According to HSE06@PBE, the WZ AsGa (10-10) surface (6.9 Å film) has a calculated band gap of 1.75 eV. In the lab, bulk AsGa (F-43m) shows a band gap of 1.43 eV (bulk).

According to PET-MAD-S 1.6+D3(BJ) (machine-learned potential), ordered Hf0.75Zr0.25S0.25Se1.75 (Cm) has a shear modulus (Hill average) of 22.21 GPa, a Young's modulus (Hill average) of 54.38 GPa and a Poisson's ratio (Hill average) of 0.224.

At the r2SCAN meta-GGA level, the AsGa3PSb (11-20) surface (P3m1) (8.1 Å film) shows an ionization energy of 5.08 eV.

At the SevenNet-l3i5 (machine-learned potential) level, GeSiO4 (Pmn21) shows a formation energy of -2.08 eV per atom.

According to PBE0@PBE, the ordered Cd0.5Zn0.5S (11-20) surface (P3m1) (3.9 Å film) has a calculated smallest direct gap of 4.500 eV.

According to PET-OMat-S (machine-learned potential), a neutral Ga self-interstitial (Ga_i) in ordered Ga0.5Al0.5N (P3m1) (36-atom cell, from the pure elements) has a formation energy of 8.40 eV.

According to GGA-PBEsol, Li6TaNb2O6 (P-31m) has a formation energy of -1.79 eV per atom.

At the GGA-PBEsol level, substitutional Mg on the Na site (Mg_Na) in H3NaZn (Pm-3m) (1 in 8) shows a density of states within about 0.4 eV of the Fermi level of 0.040 states/eV per atom.

At the GGA-PBE level, the (100) surface of IrNiSi2 (Pmn21) (5.2 Å film) shows a mean distance to the nearest neighbour of 2.310 Å, a distance between the film's outermost nuclei of 3.427 Å and a shortest distance between two atoms of 2.267 Å.

At the DFT-LDA level, the CaGa2Pb2Zr (010) surface (Amm2) (8.7 Å film) shows a work function of 3.66 eV.

At the r2SCAN+rVV10 level, a neutral Se-on-W antisite defect (Se_W) in S2Se2VW (P3m1) (24-atom cell) shows a density of states within about 0.4 eV of the Fermi level of 0.341 states/eV per atom, a spin polarisation near the Fermi level of -21.68 %, a net spin moment of the cell of 3.566 μB and a largest spin moment on one atom of 0.860 μB.

According to HSE06@PBE, the diamond cubic Si (111) surface (Fd-3m) (15.7 Å film, hydrogen-capped) has a calculated band gap of 1.48 eV. When bulk Si (Fd-3m) is measured, the band gap is 1.11 eV (300 K).

At the HSE06 hybrid DFT level, the InO3Sc (11-20) surface (P3m1) (6.7 Å film) shows a calculated band gap of 3.28 eV.

At the r2SCAN meta-GGA level, the CSi3 (110) surface (Imm2) (6.5 Å film) shows a calculated band gap of 0.00 eV.

According to GGA-PBEsol, ordered W0.8Mo0.2 (C2/m) has a density of states within about 0.2 eV of the Fermi level of 0.463 states/eV per atom.

At the r2SCAN meta-GGA level, a neutral vacancy on the Si sublattice (V_Si) (site 2 of 4) in CGe3Si4 (R3m) (32-atom cell) shows a density of states within about 0.4 eV of the Fermi level of 0.170 states/eV per atom.

According to GGA-PBEsol, a neutral Ta-on-Al antisite (site 2 of 5) in TaWAl10 (P312) (36-atom cell) has a density of states within about 0.4 eV of the Fermi level of 0.253 states/eV per atom.

At the GGA-PBE level, FeMo2Ni2 (C2/m) (remark: not the ground state) shows a density of states within about 0.4 eV of the Fermi level of 0.865 states/eV per atom, a spin polarisation near the Fermi level of 0.48 %, a largest spin moment on one atom of 2.030 μB and an energy of mixing from Fe3Ni2 and Mo3Ni2 in the C2/m structure of 3.097 meV/atom.

According to r2SCAN meta-GGA, Ir3O8W (R-3) has a formation energy of -1.20 eV per atom.

According to GGA-PBE, the GeLi (110) surface (I41/a) (3.5 Å film) has a density of states within about 0.2 eV of the Fermi level of 0.311 states/eV per atom.

At the GGA-PBE level, a (100) film of ordered W0.5Mo0.5Si2 (about 8 Å thick ({001} on the underlying tetragonal axes), with Ge for the outermost Si) shows a mean distance to the nearest neighbour of 2.623 Å, a height between the outermost atoms of 6.789 Å and a distance from a replaced site to the nearest atom of the rest of the film of 2.706 Å.

At the rSCAN level, a sheet of orthorhombic GeS (Pnma) (4 layers) (remark: doubtful) shows a hole mass (harmonic mean over directions) of 2.012 m_e.

At the HSE06 hybrid DFT level, the wolframite-type MnO4W (001) surface (5.0 Å film) shows a magnetic moment of 0.83 μB per atom.

According to GGA-PBEsol, a sheet of CuO2Sn (remark: doubtful: the cell and its end members may not have kept one structure) has an energy of mixing from SnO and CuO as such sheets of 22.97 meV/atom.

According to GGA-PBE, a neutral Si-on-Ge antisite defect (Si_Ge) (site 4 of 10) in ordered Ge0.625Si0.375 (Cm) (32-atom cell) has a mean outward shift of the defect site's first shell of neighbours of -0.038 Å and a largest shift of a host atom of 0.047 Å.

According to DFT-LDA, the GeNiPdSi (010) surface (Pmn21) (16.6 Å film) has a surface energy of 1.73 J/m².

At the PBE+D3 level, MgSiN2 (R-3m) shows a calculated widest gap near the Fermi level of 4.168 eV and a calculated gap between filled and empty levels of 4.168 eV. In experiments on MgSiN2 (wurtzite-type superstructure, orthorhombic, Pna21), the band gap is 5.6 eV (powder, X-ray absorption and emission spectroscopy).

At the vdW-DF-C09 level, MoTe8Zr (P422) shows a volume of 29.6 Å³ per atom.

According to HSE06@PBE, a sheet of 1T-PtS2 (1 layer) has a calculated band gap of 2.66 eV. In experiments on PtS2 (1T layered, P-3m1), the band gap is 1.03 eV (few layers, film, 3.8 nm, 77 K, STS).

At the GGA-PBEsol level, L10 CuNi (remark: doubtful) shows a density of states within about 0.4 eV of the Fermi level of 1.122 states/eV per atom.

At the GGA-PBE level, the ordered GaP0.5Sb0.5 (11-20) surface (P3m1) (4.1 Å film) shows a mean distance to the nearest neighbour of 2.398 Å, a distance between the film's outermost nuclei of 2.992 Å and a shortest distance between two atoms of 2.318 Å.

According to GGA-PBEsol, a neutral vacancy on the S sublattice (V_S) (next to 4 Cd and 2 Pb) in Cd4PbS5 (C2/m) (30-atom cell) has a mean outward shift of the defect site's first shell of neighbours of -0.071 Å and a largest shift of a host atom of 0.308 Å.